{"compound": "PtFe5", "space_group": "Cmmm", "method": "MACE-MPA-0 (machine-learned potential)", "modulus of rigidity (Hill average) [GPa]": 74.15, "Hill-averaged Young's modulus [GPa]": 197.7}
{"compound": "6H-ZnS", "space_group": "P63mc", "method": "r2SCAN", "modulus of rigidity (Hill average) [GPa]": 35.63, "Hill-averaged Young's modulus [GPa]": 92.85, "second-order elastic constant C11 [GPa]": 129.3, "second-order elastic constant C12 [GPa]": 59.95, "second-order elastic constant C13 [GPa]": 45.13, "lab value": "ZnS (zincblende, F-43m): Young's modulus = 75 GPa; ZnS (β, F-43m): shear modulus = 31.2 GPa"}
{"compound": "KLaZrO4", "space_group": "P4/nmm", "method": "MACE-MPA-0 (machine-learned potential)", "modulus of rigidity (Hill average) [GPa]": 41.89, "Hill-averaged Young's modulus [GPa]": 108.5, "second-order elastic constant C11 [GPa]": 153.4, "second-order elastic constant C12 [GPa]": 33.37, "second-order elastic constant C13 [GPa]": 70.17, "second-order elastic constant C33 [GPa]": 146.8}
{"compound": "Mg2WGeO6", "space_group": "R3", "method": "PET-OMat-S (machine-learned potential)", "modulus of rigidity (Hill average) [GPa]": 51.23, "Hill-averaged Young's modulus [GPa]": 135.7, "second-order elastic constant C11 [GPa]": 213.6, "second-order elastic constant C12 [GPa]": 133.8, "second-order elastic constant C13 [GPa]": 67.55, "second-order elastic constant C33 [GPa]": 204.4}
{"compound": "InGaAsBi", "space_group": "R3m", "method": "r2SCAN+SOC", "modulus of rigidity (Hill average) [GPa]": 23.85, "Hill-averaged Young's modulus [GPa]": 61.17, "second-order elastic constant C11 [GPa]": 83.42, "second-order elastic constant C12 [GPa]": 30.91, "second-order elastic constant C13 [GPa]": 26.60, "second-order elastic constant C33 [GPa]": 86.93}
{"compound": "BaSrTiSnO6", "space_group": "P4_2/mmc", "method": "rigid-ion Morse (force field)", "modulus of rigidity (Hill average) [GPa]": 89.13, "Hill-averaged Young's modulus [GPa]": 225.5, "maximum zone-centre vibrational frequency of the computational cell [1/cm]": 834.1, "Poisson's ratio (Voigt–Reuss–Hill average)": 0.265, "speed of sound (longitudinal, polycrystalline) [km/s]": 6.708, "S-wave velocity of the polycrystalline material [km/s]": 3.793}
{"compound": "gallium monophosphide (GaP)", "space_group": "R-3m", "method": "PBE", "modulus of rigidity (Hill average) [GPa]": 49.99, "Hill-averaged Young's modulus [GPa]": 120.9, "structural energy difference relative to the Pa-3 form [meV atom⁻¹]": -41.78, "lab value": "GaP (F-43m): shear modulus = 55.3 GPa (isotropic average of measured elastic constants), Young's modulus = 142 GPa"}
{"compound": "CsAsTe2", "space_group": "P4/mbm", "method": "PET-MAD-S 1.6 (machine-learned potential)", "modulus of rigidity (Hill average) [GPa]": 7.32, "Hill-averaged Young's modulus [GPa]": 19.15, "second-order elastic constant C11 [GPa]": 19.16, "second-order elastic constant C12 [GPa]": 14.83, "second-order elastic constant C13 [GPa]": 7.85, "second-order elastic constant C33 [GPa]": 58.95}
{"compound": "Li2SbNbO6", "space_group": "R-3", "method": "MACE-MPA-0+D3(BJ) (machine-learned potential)", "modulus of rigidity (Hill average) [GPa]": 93.56, "Hill-averaged Young's modulus [GPa]": 230.0, "second-order elastic constant C11 [GPa]": 265.4, "second-order elastic constant C12 [GPa]": 63.44, "second-order elastic constant C13 [GPa]": 93.90, "second-order elastic constant C33 [GPa]": 240.7}
{"compound": "rock salt stannous sulfide", "method": "r2SCAN+SOC", "modulus of rigidity (Hill average) [GPa]": 33.46, "Hill-averaged Young's modulus [GPa]": 84.41, "second-order elastic constant C11 [GPa]": 144.2, "second-order elastic constant C12 [GPa]": 16.34, "second-order elastic constant C44 [GPa]": 21.03, "lab value": "SnS (Pnma): shear modulus = 23.11 GPa (polycrystal, 97% dense, ultrasonic speeds), Young's modulus = 39.6 GPa (ultrasonic pulse echo)"}
{"compound": "h-tungstia", "space_group": "P6/mmm", "method": "PBEsol", "modulus of rigidity (Hill average) [GPa]": 116.7, "Hill-averaged Young's modulus [GPa]": 289.7, "second-order elastic constant C11 [GPa]": 390.1, "second-order elastic constant C12 [GPa]": 92.38, "second-order elastic constant C13 [GPa]": 32.11}
{"compound": "Co3Ru3Ni2", "space_group": "Pmm2", "method": "PET-OMat-S (machine-learned potential)", "modulus of rigidity (Hill average) [GPa]": 121.0, "Hill-averaged Young's modulus [GPa]": 303.6, "Poisson's ratio (Voigt–Reuss–Hill average)": 0.255, "speed of sound (longitudinal, polycrystalline) [km/s]": 5.906, "S-wave velocity of the polycrystalline material [km/s]": 3.389, "θ_D^el [K]": 492.7}